MgFe2O3 (C2/m) was studied in HSE (remark: not the ground state; doubtful), where its atomic volume equals 10 Å³/atom.
rubidium indium molybdate (RbInMo2O8) (No. 164) was studied in GGA-PBEsol, where its calculated E_g equals 4.1 eV.
Be5Zn (No. 216) was studied in TPSS, where its atomic volume equals 9 Å³/atom.
RuAl2 (No. 70) (-1.5% uniaxial strain parallel to [010]) was studied in HSE (remark: without LO-TO splitting), where its highest phonon wavenumber at q = 0 (without LO–TO splitting) equals 478 1/cm.
Within HSE, ZrMoS4 (No. 59) (remark: doubtful) is found to have a calculated E_g of 0.3 eV.
BaCu2GeS4 (P3121) (at 1 GPa) was studied in r²SCAN, where its atomic volume equals 21 Å³/atom. Experiment gives BaCu2GeS4 (P31) at ambient pressure a volume of 21.65 Å³/atom (diffraction).
Within sX-LDA, Pt4S2Se5Te (No. 156) (under biaxial strain of +1.5% in the (0001) plane, other dimensions fixed) is found to have a calculated E_g of 0.0 eV.
Within r²SCAN, Ca2ScWO6 (C2/m) is found to have an electronic density of states near the Fermi level (within about 0.4 eV) of 0.375 states/eV per atom.
Within PET-MAD-S 1.6 (machine-learned potential), Sr4AsBiO (No. 107) is found to have a bulk modulus B of 39 GPa.
CoNiTe2O2 (No. 99) was studied in GGA-PBEsol, where its electronic density of states near the Fermi level (within about 0.2 eV) equals 0.646 states/eV per atom, its degree of spin polarisation around E_F equals 4.79 %, its isotropic shear modulus μ (Hill approximation) equals 21.64 GPa, its Young's modulus (Voigt–Reuss–Hill average) equals 60.71 GPa, its c11 equals 218.3 GPa and its c12 equals 76.46 GPa.
Within GGA-PBEsol, FeNbF6 (Fm-3m) is found to have an atomic volume of 16 Å³/atom. Experiment gives FeNbF6 (R-3) a volume of 14.85 Å³/atom (diffraction).
Cd3SnTe4 (No. 166) was studied in r²SCAN (remark: without LO-TO splitting), where its highest phonon wavenumber at q = 0 (without LO–TO splitting) equals 142 1/cm.
Within DFT-LDA, RbKTl2Br2Cl2 (No. 10) is found to have an E_mix (ref. RbKTl2Cl4 and RbKTl2Br4, both P2/m) of 12.58 meV/atom, an isotropic shear modulus μ (Hill approximation) of 9.12 GPa, a Young's modulus (Voigt–Reuss–Hill average) of 24.23 GPa, a maximum zone-centre phonon frequency ω_max of the modelled cell of 148.7 1/cm, a Poisson's ratio from the Hill-averaged bulk and shear moduli of 0.328 and a longitudinal acoustic velocity (polycrystalline average) of 2.714 km s⁻¹.
Ni2CuAl3 (No. 65) was studied in r²SCAN, where its unit cell dimension a equals 4.070 Å, its length of lattice vector b equals 12.22 Å, its cell parameter along the c axis equals 2.914 Å, its D_calc equals 6.000 g/cm3 and its average nearest-neighbor distance ⟨d_NN⟩ equals 2.481 Å.
V2Al5Zn (No. 65) was studied in r²SCAN, where its electronic density of states near the Fermi level (within about 0.4 eV) equals 0.456 states/eV per atom, its isotropic shear modulus μ (Hill approximation) equals 103.5 GPa, its Young's modulus (Voigt–Reuss–Hill average) equals 246.0 GPa, its maximum zone-centre phonon frequency ω_max of the modelled cell equals 431.4 1/cm, its Poisson's ratio from the Hill-averaged bulk and shear moduli equals 0.189 and its longitudinal acoustic velocity (polycrystalline average) equals 7.865 km s⁻¹.
Li3SbTe4 (No. 121) was studied in GGA-PBEsol, where its wavenumber of the lowest-lying optical phonon at the Brillouin zone centre (negative if imaginary) equals 13.57 1/cm.